DFT results

compound, space group, functional, net magnetic moment μ [μB per atom], measured
ScHfCoRu, "F-43m, no. 216", r²SCAN, 0.00, -
NiTeSe2, "P1, no. 1", r²SCAN, 0.00, -
Pd2VAl, "P4/mmm, no. 123", r²SCAN, 0.00, -
Ba2CaNi3F12, "R-3m, no. 166", r2SCAN+U, 0.11, -
EuIn2P2, P63/mmc, r2SCAN+rVV10, 1.40, "net moment 1.41 μB/atom (in a canted ferromagnet, from the saturation magnetisation, on a single crystal)"
Rb2Ce2VSe6, "C2/m, no. 12", r2SCAN+rVV10, 0.27, -
Ca6PdBi2, "P-62m, no. 189", r2SCAN+rVV10, 0.08, -
Y2Sc3Sb2, C2/m, r2SCAN+rVV10, 0.00, -
Sr2CrO4, "Pnma, no. 62", r2SCAN+U, 0.29, -
Ni5Ir, "P4/mmm, no. 123", r²SCAN, 0.73, -
LiEu4B3N6, "Im-3m, no. 229", r²SCAN, 2.00, -
Zr3Fe3N, "Fd-3m, no. 227", r²SCAN, 0.79, -
Na3InCr2Se6, C2/m, r²SCAN, 0.50, -
Mg2FeTaO6, "R3, no. 146", r2SCAN+U, 0.00, -
ScZrFe2, P4/mmm, r²SCAN, 0.67, -
Sc3In, Pm-3m, r²SCAN, 0.47, Sc3In (P63/mmc): saturation moment per atom 0.038 μB (approximate)
RbMnSbSe3, Cmc21, r2SCAN+rVV10, 0.00, -
Re2O4Cl5, P-1, r2SCAN+rVV10, 0.00, -
TiCoPt, Cmcm, r²SCAN, 0.00, -
Y2AlGe, "Amm2, no. 38", r²SCAN, 0.00, -
Ba2Ti13O22, "P21, no. 4", r2SCAN+U, 0.00, -
Mo2Cr3Fe, "R-3m, no. 166", r²SCAN, 0.00, -
MnAuO3, "P21/m, no. 11", r2SCAN+U, 0.00, -
NiCu, "P-3m1, no. 164", r²SCAN, 0.00, -